Simulation summary

Formula & Space group & Case & Functional & Remark & Result & experiment \\
\hline
CuBiO2 & Immm & - & r²SCAN & - & hole mass (harmonic mean over directions) 1.381 m_e & - \\
Al$_6$PAs$_5$ & Pm & - & PET-OMat-S (machine-learned potential) & - & bulk modulus 70 GPa & - \\
Rb$_2$KAsF$_6$ & Fm$\bar{3}$m & - & PET-OMat-S (machine-learned potential) & - & volume 20 Å³/atom & - \\
Rb6SbPTe8 & Amm2 & - & GGA-PBE & - & hole mass (harmonic mean over directions) 1.536 m_e & - \\
antiferrodistortive SrTiO$_3$ & - & - & rigid-ion Morse (force field) & doubtful & volume 12 Å³/atom & volume = 11.84 Å³/atom (diffraction) \\
cubic perovskite BaRuO$_3$ & - & - & GGA-PBEsol & - & spin polarisation near the Fermi level 3.43 % & - \\
Ca$_3$Ag$_3$AsP$_2$ & P$\bar{6}$ & - & WC & doubtful: it includes the strain energy of another functional's geometry & formation energy -0.8 eV/atom & - \\
Mn$_2$OSe & R$\bar{3}$m & - & GGA-PBEsol & - & density of states within about 0.2 eV of the Fermi level 0.445 states/eV per atom; mean Fermi velocity 3.749 10⁵ m/s; spin polarisation near the Fermi level 7.74 %; largest spin moment on one atom 3.505 μB & - \\
La$_4$S$_3$Te$_3$ & R3m & - & PBE+D3(BJ) & - & formation energy -1.8 eV/atom & - \\
Ga3As2Sb & Cm & -1.6% uniaxial strain along [001] & GGA-PBE & - & energy relative to the unstrained cell 1.935 meV/atom; uniaxial stress, positive in tension -1.425 GPa & - \\
CO2 & C2/c & - & GW (G0W0 from PBE) & - & theoretical smallest direct gap 10.25 eV & - \\
V$_2$W$_3$C$_2$N$_3$ & Pm & +3% biaxial strain in the (001) plane & r²SCAN & - & density of states within about 0.2 eV of the Fermi level 0.212 states/eV per atom & - \\
K$_2$SbNbO$_6$ & Fm$\bar{3}$m & - & GGA-PBEsol & - & formation energy -2.2 eV/atom & - \\
NbSe$_2$F & Amm2 & at 4 GPa & GGA-PBE & - & volume 26 Å³/atom & - \\
SrAgFeO$_3$ & P2/m & - & GGA-PBEsol & - & density of states within about 0.4 eV of the Fermi level 0.267 states/eV per atom; spin polarisation near the Fermi level -93.98 %; largest spin moment on one atom 2.591 μB & - \\
PbO & - & nanosheet & DFT-LDA & without LO-TO splitting & highest zone-center phonon 519 cm-1 & - \\
PbTi2HfO6 & R32 & - & PW91 & - & magnetic moment 0.2 μB/atom & - \\
GeSi$_2$ & C2/m & -1.5% uniaxial strain along [100] & GFN1-xTB (tight binding) & - & energy relative to the unstrained cell 1.663 meV/atom; uniaxial stress, positive in tension -1.554 GPa & - \\
GdAgS$_2$ & R3m & -3.6% biaxial strain in the (0001) plane & GGA-PBE & - & largest spin moment on one atom 6.775 μB; energy relative to the unstrained cell 18.58 meV/atom; mean in-plane stress, positive in tension -3.219 GPa & - \\
CdSc$_2$O$_4$ & I$\bar{4}$ & - & GGA-PBE & - & theoretical smallest direct gap 2.930 eV & - \\
MgSc$_2$C$_2$ & P$\bar{6}$m2 & +1% biaxial strain in the (0001) plane & GGA-PBE & - & volume 16 Å³/atom & - \\
Sr4Fe4O11 & Cmmm & -3% uniaxial strain along [001], other dimensions held & MACE-MPA-0 (machine-learned potential) & - & energy relative to the unstrained cell 9.809 meV/atom; uniaxial stress, positive in tension -8.357 GPa & - \\
AgCuNiIn & F$\bar{4}$3m & - & GGA-PBE & - & formation energy 0.1 eV/atom & - \\
InGe$_2$SbS$_5$ & - & nanosheet, +2.4% biaxial strain in its plane & r²SCAN & doubtful & ionization potential 5.8 eV & - \\